Calculated properties

| Compound | Space group | Case | Method | Remark | Atomic volume [Å³ per atom] | experimental value |
|---|---|---|---|---|---|---|
| CsInTe2 | C2/c | - | rev-vdW-DF2 | - | 43 | volume = 42.56 Å³/atom (293 K, diffraction) |
| α-calcium tetraborate | - | - | r²SCAN+rVV10 | - | 10 | - |
| anti-ReO3 copper nitride | - | - | DFT (PBE) | - | 14 | volume = 13.87 Å³/atom (diffraction) |
| CdCl2-type cobalt chloride | - | - | r²SCAN0 | - | 22 | volume = 21.09 Å³/atom (diffraction) |
| Cs2In2(Te4O10)(TeO3)2 | P-1 | - | LAK | - | 19 | volume = 17.95 Å³/atom (298 K, diffraction) |
| lawrencite (FeCl2) | R-3m | - | r²SCAN0 | - | 23 | volume = 21.91 Å³/atom (diffraction) |
| α-samarium | #166 | - | r²SCAN+rVV10 | - | 34 | volume = 33.12 Å³/atom (diffraction) |
| NaCl-type samarium monotelluride | - | 4f electrons not frozen in the core | revPBE | - | 36 | - |
| Na2In2GeSe6 | Cc | - | PBE+D3 | - | 28 | volume = 28.33 Å³/atom (293 K, diffraction) |
| δ′-Al3Li | #221 | - | B3LYP | - | 17 | - |
| c-zirconium(IV) nitride | #220 | - | MS2 | - | 11 | volume = 10.94 Å³/atom (diffraction) |
| zircon erbium orthovanadate | - | - | PBE0 | - | 13 | volume = 13.17 Å³/atom (diffraction) |
| potassium metaborate | #167 | - | hybrid DFT (HSE06) | - | 14 | volume = 14.37 Å³/atom (diffraction) |
| A15 AlMo3 | #223 | - | B3LYP | - | 15 | - |
| FeSi-type chromium monosilicide | - | - | DFT (LDA) | - | 12 | volume = 12.33 Å³/atom (diffraction) |
| lanthanum hafnate pyrochlore | - | - | r²SCANh | - | 14 | - |
| EuOs4Sb12 | Im-3 | - | r²SCAN+D4 | - | 24 | - |
| molybdenum antimonide | #229 | - | DFT (PBEsol) | - | 22 | - |
| Nb2Rb3AsSe11 | #9 | - | BLYP | it relaxed far from the starting structure | 36 | volume = 29.12 Å³/atom (diffraction) |
| Ni3Sn-type lanthanum trialuminide | #194 | - | HSE06+D3 | - | 21 | - |
| Ca2CuO3 | Immm | - | LAK | - | 13 | volume = 12.56 Å³/atom (diffraction) |
| Ba2B6O9(OH)4 | P21 | - | BLYP | - | 11 | volume = 9.86 Å³/atom (296 K, diffraction) |
| wulfenite (PbMoO4) | I41/a | - | HSEsol | - | 15 | volume = 14.88 Å³/atom (diffraction) |
| Ag2Lu | #139 | - | vdW-DF-cx | - | 20 | - |
| CoSc2 | #140 | - | DFT (PBE) | - | 19 | volume = 19.04 Å³/atom (diffraction) |
| vacancy-ordered double perovskite rubidium hexabromostannate | #225 | - | DFT (r2SCAN) | - | 35 | - |
| Heusler Ru2MnGa | Fm-3m | - | AM05 | - | 13 | - |
| zinc-blende CdTe | F-43m | - | PBE0 | - | 35 | volume = 34.01 Å³/atom (diffraction) |
| Sn3Zr5 | #193 | - | HSE06+D3 | - | 21 | - |
| tellurium tetraiodide | #141 | - | DFT (r2SCAN) | - | 46 | - |
| SmNbO4 | C2/c | - | r²SCANh | - | 13 | - |
| Bi2Mg2Ca | #164 | - | rVV10 | - | 31 | volume = 29.57 Å³/atom (173 K, diffraction) |